DFT results

| crystal | space group | case | functional | remark | mean atomic volume [A^3/atom] | experimental value |
|---|---|---|---|---|---|---|
| orthorhombic Sc5SeS4 | Immm | - | PET-OMAD-S (machine-learned potential) | - | 18 | - |
| cubic LiNbIrAl | F-43m | - | PET-OMat-S+D3(BJ) (machine-learned potential) | - | 14 | - |
| monoclinic Hf5Zr3Pt2Cu2 | Cm | at 6 GPa | PET-MAD-S 1.6 (machine-learned potential) | - | 18 | - |
| orthorhombic Fe3Pt4Ga | Pmmm | - | DFT-PBEsol | - | 14 | - |
| trigonal Ba3Fe2PbO9 | P-3m1 | - | DFT-r2SCAN | not the ground state | 13 | - |
| monoclinic Sc6Co3AsP2 | C2 | at 5 GPa | PET-MAD-S 1.6 (machine-learned potential) | - | 16 | - |
| monoclinic Cs2BaCd2S4 | C2/m | - | DFT-PBEsol | - | 31 | - |
| monoclinic In3Ga4AlAs8 | Pm | - | PET-OMAD-S (machine-learned potential) | - | 25 | - |
| tetragonal In5PAs4 | I-4 | at 3 GPa | PET-OMat-S (machine-learned potential) | - | 27 | - |
| cubic La2TiAlSe6 | Fm-3m | - | PET-OMat-S (machine-learned potential) | - | 24 | - |
| hexagonal Y3Co2Sn4 | P-6 | - | r2SCAN+rVV10 | - | 21 | - |
| rhombohedral Ta2Co3NiSi6 | R3m | at 3 GPa | PET-OMAD-S (machine-learned potential) | - | 13 | - |
| monoclinic CaGa4O7 | C2/c | - | PET-OMAD-S+D3(BJ) (machine-learned potential) | - | 13 | volume = 13.36 Å³/atom (diffraction) |
| Ta3Rh5 | Cmmm | +2.4% biaxial strain in the (010) plane | DFT-r2SCAN | - | 16 | - |
| Ge4SSeTe2 | C2/m | - | DFT-PBEsol | - | 23 | - |
| orthorhombic LaInHgS3 | Cmcm | -0.5% uniaxial strain along [100] | DFT-PBEsol | - | 27 | - |
| Al5Ga2P6As | R3m | at 4 GPa | DFT-PBEsol | - | 20 | - |
| anosovite-type tantalum(V) nitride | - | +1% biaxial strain in the (100) plane | DFT-r2SCAN | - | 13 | unstrained Ta3N5 (Cmcm): volume = 12.82 Å³/atom (diffraction) |
| NpOs2Si2 | I4/mmm | - | DFT-PBEsol | - | 16 | - |
| tetragonal CaCoAgSi2 | I-4m2 | - | SevenNet-0 (machine-learned potential) | - | 17 | - |
| monoclinic AuBiTe | C2/c | - | DFT-HSE06 | - | 30 | - |
| cubic Fr2AgCl6 | Fm-3m | at 3 GPa | PET-MAD-S 1.6 (machine-learned potential) | - | 27 | - |
| orthorhombic Pb3Se4 | Pbam | - | DFT-PBEsol | - | 28 | - |
| tetragonal YRh2GeP | I4mm | - | DFT-HSE06 | - | 16 | - |